Computed values

[HSE06+D3(BJ)] Cr1 Ru1 Te1 (space group #63), at 4 GPa: calculated bandgap = 0.0 eV
[MGGAC] C1 O3 Pb1 (space group #155): calculated bandgap = 3.6 eV; vs measured: C1 O3 Pb1 (Pnma): band gap = 4.4 eV
[HSE06] Au1 Cu4 U1 (space group #216), +2.4% uniaxial strain along [001], other dimensions held (remark: not the ground state): calculated bandgap = 0.0 eV; vs measured: unstrained Au1 Cu4 U1 (AuBe5 type, F-43m): band gap = 0 eV (a metal, no gap)
[HSE06] Na1 O4 Tl1 Zn3 (space group #8): calculated bandgap = 3.2 eV
[HSE06] Ge2 Nb1 Ni2 (space group #139): calculated bandgap = 0.0 eV
[r²SCAN+rVV10] Pt2 Se5 Te3 Zr2 (space group #6), +1.6% uniaxial strain along [010]: calculated bandgap = 0.0 eV
[HSE12] Pb2SeTe (space group P4/mmm): calculated bandgap = 0.7 eV; vs measured: PbSe0.5Te0.5 (alloy, Fm-3m): band gap = 0.3 eV (300 K, optical gap)
[rev-vdW-DF2+SOC] Cr1 S2 (space group #42): calculated bandgap = 0.6 eV
[HSE06] Be1 Se2 (space group #58), at 6 GPa: calculated bandgap = 0.8 eV
[PBEsol] Co3 O3 S2 Sr2 (space group #55) (remark: not the ground state): calculated bandgap = 0.0 eV
[RS-DDH] PbCl2-type CdF2: calculated bandgap = 6.5 eV; vs measured: CdF2 (Fm-3m): band gap = 8.0 eV (approximate)
[mBEEF] Bi1 I1 Se1 (space group #11), +0.5% biaxial strain in the (100) plane: calculated bandgap = 1.6 eV; vs measured: unstrained Bi1 I1 Se1 (Pnma): band gap = 1.31 eV (single crystal, optical measurement)
[HSE06] Bi3 Ga1 Sn1 Zn1 (space group #44), +2.25% shear strain between [001] and [100]: calculated bandgap = 0.0 eV
[TASK] Zn3PrBi2 (space group P-3m1), on the lattice of Li3PrBi2: calculated bandgap = 0.0 eV
[r²SCAN] Mg2 S3 Se1 Sn2 (space group #166) (remark: doubtful: the gap is so narrow that the bands may be crossed or inverted): calculated bandgap = 0.1 eV
[HSE06+D3(BJ)] Ge3 S5 Te1 (space group #156): calculated bandgap = 0.0 eV